Simulation summary

PET-OMAD-S (machine-learned potential) predicts that cubic Na₄Ca₄AsP₃ (P4̄3m, #215) has a volume per atom of 26 Å3/atom.

DFT (r2SCAN) predicts that cubic ScNi₄Au (F4̄3m, #216) has a volume per atom of 13 Å3/atom.

PBEsol+D3(BJ)-ATM+SOC gives BaSi2 (P4332) (-1.2% biaxial strain in the (001) plane) a volume per atom of 23 Å3/atom. Measurements on unstrained BaSi2 (P-3m1) find a volume of 25.20 Å³/atom (diffraction).

r2SCAN+SOC gives MgBe7S5Se3 (P3m1) a volume per atom of 16 Å3/atom.